Within PET-OMat-S (machine-learned potential), Hf₄CN₃ [I4/mmm] is found to have a B0 of 250 GPa.
La₄Se₃SF₄ [Fmm2] was studied in HSE06, where its calculated energy band gap equals 2.3 eV. In experiments on LaFS0.25Se0.75 (alloy, P4/nmm), the band gap is 2.28 eV (diffuse reflectance).
Within LDA, lanthanum digermanide [I4₁/amd] (on the lattice of LaSi2) is found to have a DOS near EF (about ±0.2 eV) of 0.415 states/eV per atom.
Pb₄Ir₂Pt₂C₃N [Fmmm] was studied in PBEsol (remark: doubtful: two programs disagree under PBEsol), where its mean atomic volume equals 19 Å3/atom.
Within PET-OMAD-S (machine-learned potential), Ag₂HgGeSSe₃ [Cm] (+1% biaxial strain in the (001) plane, other dimensions held) is found to have a lowest optical-branch frequency at the BZ center (negative for an imaginary mode) of 26.85 cm-1.
Within AM05, lead dichloride [P2₁/m] (+1.5% biaxial strain in the (100) plane) (remark: without LO-TO splitting) is found to have a highest Γ-point phonon frequency of 188 cm-1.
Within HSE06, indium antimonate [F-43m] is found to have a lowest optical-branch frequency at the BZ center (negative for an imaginary mode) of -105.6 cm-1.
Within WC, MoRu [Pmmn] (remark: doubtful: it includes the strain energy of another functional's geometry) is found to have a formation energy of 0.1 eV atom⁻¹.
Cd₃Zn₂Te₅ [I-4m2] was studied in PET-OMat-S (machine-learned potential), where its lowest optical-branch frequency at the BZ center (negative for an imaginary mode) equals 31.52 cm-1.
Within PBEsol, Ti2NiPd [P4mm] is found to have a DOS near EF (about ±0.2 eV) of 1.131 states/eV per atom, a mean Fermi speed of 2.205 10⁵ m/s, a VRH shear modulus G of 50.12 GPa, an isotropic Young's modulus in the Voigt–Reuss–Hill (VRH) scheme of 136.1 GPa, an elastic stiffness constant C11 of 180.8 GPa and an elastic stiffness constant C12 of 154.0 GPa.
Within PBEsol, RbGaBrCl₂ [P1] is found to have a B0 of 7 GPa.
Within HSE06, In₇As₂Sb₅ [R3m] (-1.5% uniaxial strain along [11-20]) is found to have an E_strain of 1.734 meV per atom and a σ_uniaxial (tensile > 0) of -1.112 GPa.